DFT results

Crystal & Symmetry & Case & Theory & V/N [A^3/atom] & expt. \\
\hline
NNbO & I4$_1$md & biaxial ε$_∥$ = -1.5%, (001) plane & PET-MAD-S 1.6 (machine-learned potential) & 12.9 & unstrained NNbO (P21/c): volume 10.65 Å³/atom (diffraction) \\